Calculated properties

[MACE-MPA-0 (machine-learned potential)] orthorhombic BaSi2 in Pnma, neutral Si vacancy (site 3 of 3), 24-atom cell, Ba-rich: formation enthalpy = 0.27 eV
[optB88-vdW] rock-salt MnO in Fm-3m (remark: not the ground state): magnetic moment = 2.36 Bohr magnetons per atom
[revTPSS] Bi₃SbAs₂Se₃Te₆, 2D sheet (remark: doubtful: it includes the strain energy of another functional's geometry): E_f = -0.15 eV atom⁻¹
[GGA-PBEsol] FePtNi₂ in No. 47: unit cell dimension a = 2.600 angstrom, b-axis length = 3.517 angstrom, c-axis length = 5.219 angstrom, ρ = 12.82 g/cm^3, mean nearest-neighbour (NN) spacing = 2.496 angstrom, smallest interatomic separation = 2.445 angstrom
[CHGNet 0.3.0 (machine-learned potential)] BaSrTi₂O₆ in No. 225: atomic volume = 12.7 A^3/atom
[GGA-PBE] Sc₅N₄P(0 0 1) surface in No. 87, 4.8 Å thick film: electron affinity χ = 3.69 eV
[GGA-PBE] CoNi₂Si₆(101̄0) surface in No. 164, 6.5 Å thick film (remark: doubtful: it includes the strain energy of another functional's geometry): surface energy σ = 1.58 J/m2
[GGA-PBEsol] Sr₄BiSb(1 0 0) surface in No. 107, 10.0 Å thick film: mean nearest-neighbour (NN) spacing = 3.321 angstrom, distance between the top and bottom atomic planes of the slab = 8.864 angstrom, smallest interatomic separation = 3.149 angstrom
[GGA-PBE] Ba2TiSnO6 in Amm2, neutral O vacancy (next to 1 Ti), 30-atom cell (remark: doubtful: the moment doesn't fit the electron count, so bands are partly filled on this k-mesh): total magnetization of the cell = 0.974 μB, maximum local spin moment = 0.392 μB
[HSE06@PBE] MgZnGe₂O₆ in No. 146: theoretical bandgap energy = 4.51 eV
[rev-vdW-DF2] ordered WS₁.₅Se₀.₅ in No. 8, 2D sheet, number of layers: 2: energy of cleavage = 0.38 J/m2
[GGA-PBE] Cd₃ZnTe₂Se₂ in No. 35, neutral Zn vacancy, 32-atom cell, μ_i = μ_i(pure element): formation enthalpy = 2.70 eV
[MACE-MPA-0 (machine-learned potential)] Ge3ZnO4 in Cmmm: E_f = -0.90 eV atom⁻¹
[r2SCAN+D3(BJ)] WTiSe₄ in No. 51: electronic density of states near the Fermi level (within about 0.4 eV) = 0.432 states/eV per atom
[GGA-PBE] ordered In₀.₅Ga₀.₅Sb(112̄0) surface in No. 156, 6.7 Å thick film: theoretical direct gap E_g,dir = 0.954 eV; vs measured: bulk In0.5Ga0.5Sb (alloy, F-43m): band gap = 0.34 eV
[GGA-PBEsol] Pd in Fm-3m: atomic volume = 14.5 A^3/atom; vs measured: volume = 14.75 Å³/atom (diffraction)
[DFT-LDA] α-Ge₃N₄, neutral N self-interstitial, supercell of 28 atoms: maximum host-atom displacement = 0.349 angstrom
[GGA-PBEsol] WN(101̄0) surface in No. 186, 10.0 Å thick film: surface energy σ = 1.37 J/m2
[r2SCAN meta-GGA] GeSb₂Te₄ in No. 166: E_f = 0.05 eV atom⁻¹; vs measured: formation enthalpy = -79.14 kJ/mol (layered tetradymite-like, 298 K, silver-saturated, extrapolated from 455-505 K, EMF of galvanic cells)
[GGA-PBEsol] fluorite-type PtSn₂(1 1 1) surface in No. 225, 7.4 Å thick film: mean nearest-neighbour (NN) spacing = 2.769 angstrom, distance between the top and bottom atomic planes of the slab = 5.581 angstrom, smallest interatomic separation = 2.734 angstrom
[PBE+D3(BJ)] BiVC₂ in No. 156: atomic volume = 15.3 A^3/atom
[GGA-PBEsol] Ge2SSe in Cm, (010) surface, 9.6 Å film: surface energy σ = 0.38 J/m2
[HSE06 hybrid DFT] GeSe₂, neutral Ge vacancy in a sheet, supercell of 36 atoms: theoretical widest band gap in the vicinity of the Fermi level = 1.330 eV, theoretical occupied-unoccupied gap = 1.330 eV
[GGA-PBEsol] MnCoCuAl in No. 99 (remark: not the ground state; doubtful: it includes the strain energy of another functional's geometry): E_f = -0.13 eV atom⁻¹
[GGA-PBEsol] Li₃LaBi₂ in No. 164: unit cell dimension a = 4.698 angstrom, c-axis length = 7.469 angstrom, ρ = 6.718 g/cm^3, mean nearest-neighbour (NN) spacing = 2.915 angstrom, smallest interatomic separation = 2.815 angstrom; vs measured: a = 4.701, c = 7.543 Å (200 K, diffraction)
[HSE06@PBE] BiSbSe₃ in No. 160, 2D sheet, number of layers: 2: theoretical bandgap energy = 0.65 eV
[GGA-PBE] Mn₂SbBi(112̄0) surface in No. 187, 4.2 Å thick film: electronic density of states near the Fermi level (within about 0.2 eV) = 0.699 states/eV per atom, electron spin polarization in an energy window around E_F = 7.33 %, maximum local spin moment = 3.339 μB
[r2SCAN meta-GGA] Zn₂Cd₂S₃Se in No. 38: atomic volume = 23.1 A^3/atom
[DFT-LDA] Ga₄Al₃InO₁₂ in No. 146: electron effective mass = 0.27 m_e
[GGA-PBE] Si7C4Ge3 in R3m, P substituting for C (site 4 of 4), 25% P: electronic density of states near the Fermi level (within about 0.4 eV) = 0.273 states/eV per atom
[AM05] MgCrO4 in I41/amd, (110) surface, 7.0 Å film (remark: doubtful: it includes the strain energy of another functional's geometry): surface energy σ = 0.63 J/m2
[r2SCAN meta-GGA] YAlO3 in R-3c, (11-20) surface, 10.6 Å film: electron affinity χ = 2.03 eV